crystal  symmetry  system  lab value  functional  remark  result
Ni3AgN  Pm-3m  +3% biaxial strain in the (001) plane, other dimensions held  -  PBEsol+DMFT  -  largest lasting moment of a d shell in the paramagnet 0.366 μB; largest instantaneous moment of a d shell 1.070 μB; mass enhancement of the quasiparticles 2.096
triclinic Zn3CdAs4O14  P1  -  -  HSE06 hybrid DFT  -  calculated band gap 4.09 eV
tetragonal Pt2PdSn  P4/mmm  -  -  r2SCAN meta-GGA  -  density of states within about 0.4 eV of the Fermi level 0.311 states/eV per atom
monoclinic Sr2SbSnBi  P2_1/m  -  -  r2SCAN meta-GGA  -  density 5.516 g/cm³; mean distance to the nearest neighbour 3.108 Å; lattice constant a 7.107 Å; lattice constant b 4.718 Å; lattice constant c 11.75 Å; β of the conventional cell 107.3 °
trigonal Co2AlGe2  P-3m1  +2% equibiaxial strain in (0001)  -  GGA-PBEsol  without LO-TO splitting  highest zone-center phonon 332 cm-1
tetragonal ZnIn2  I4/mcm  -  -  r2SCAN meta-GGA  -  density 7.396 g/cm³; mean distance to the nearest neighbour 2.890 Å; mean distance from the Zn site to its 10 nearest neighbours 2.917 Å
orthorhombic Ba2Ir2AgRhB4  C222  -  -  r2SCAN+rVV10  -  formation energy -0.30 eV/atom
trigonal SrAg2Se2  P-3m1  -  -  GGA-PBEsol  -  electron effective mass 0.07 m_e
monoclinic Ca2PdPtH8  C2/m  -  -  r2SCAN meta-GGA  -  mean distance from Pt to its 4 nearest neighbours 1.633 Å; mean distance from Pd to its 4 nearest neighbours 1.627 Å
MgCdSn2P2As2  P1  -  -  GGA-PBEsol  without LO-TO splitting  highest zone-center phonon 352 cm-1
NbMoCN  R3m  at 5 GPa  -  HSE06 hybrid DFT  without LO-TO splitting  highest zone-center phonon 744 cm-1
rutile SnO2  P42/mnm  +1.2% biaxial strain in the (110) plane  unstrained SnO2 (P42/mnm): volume = 11.91 Å³/atom (diffraction)  PET-OMAD-S (machine-learned potential)  -  volume 12.4 Å³/atom